Calculations on SrFe2As2 (I4/mmm) with PBE+D3 yield a lattice constant a of 3.892 Å and a lattice constant c of 11.877 Å. Experiment gives it a = 3.92, c = 12.36 Å (tetragonal, 298 K).
Calculations on cobalt antimonate (CoSb2O6) (P42/mnm) with optB88-vdW yield a volume of 11.6 Å³ per atom. In the lab, CoSb2O6 (P42/mnm) shows a volume of 11.14 Å³/atom (diffraction).
With r2SCAN+rVV10, we obtain for BiMnO3 (C2/c) (remark: without LO-TO splitting) a highest zone-center phonon of 558 cm⁻¹. Experiment gives it a highest zone-centre phonon of 635 cm⁻¹ (monoclinic distorted perovskite, single crystal, 300 K, Raman).
Calculations on thallium bismuth telluride (TlBiTe2) (R-3m) with optB86b-vdW yield a formation energy of -0.29 eV per atom.
With r2SCAN+rVV10, we obtain for Na2Ta4O11 (R-3c) a formation energy of -3.03 eV per atom.
With AM05, we obtain for ceria (cerium dioxide) (Fm-3m) (remark: without LO-TO splitting) a highest zone-center phonon of 429 cm⁻¹. When it is measured, the highest zone-centre phonon is 464 cm⁻¹ (cubic fluorite, ceramic, 300 K, Raman scattering).
With optB88-vdW, we obtain for Ti2SnC MAX phase (P63/mmc) a volume of 15.0 Å³ per atom.
Calculations on α-potassium ytterbium tungstate with PBE+D3 yield a magnetic moment of 0.08 μB per atom.
Calculations on Lu5Ge3 (P63/mcm) with HSE06 yield a formation energy of -0.85 eV per atom. Experimentally, it has a formation enthalpy of -744.8 kJ/mol, or -0.9649 eV/atom (298.15 K).
With LAK, we obtain for Heusler Ru2VSi a formation energy of -0.65 eV per atom.
With r2SCANh, we obtain for KSi2P3 (C2/c) a formation energy of -0.45 eV per atom.
Calculations on triiron phosphide (Fe3P) (I-4) with B3LYP yield a spin moment of Fe of 2.98 μB. As measured, it has an ordered moment of 1.25 μB (for Fe, neutron diffraction).